Simulation summary

When δ-GaSe [P63mc] (-2% uniaxial strain along [11-20]) is calculated with HSE06+D3(BJ), the computed minimum direct band gap is 2.066 eV. In the lab, GaSe (P63mc) shows a band gap of 3.5 eV (film, 1 layer, 77 K, scanning tunnelling spectroscopy).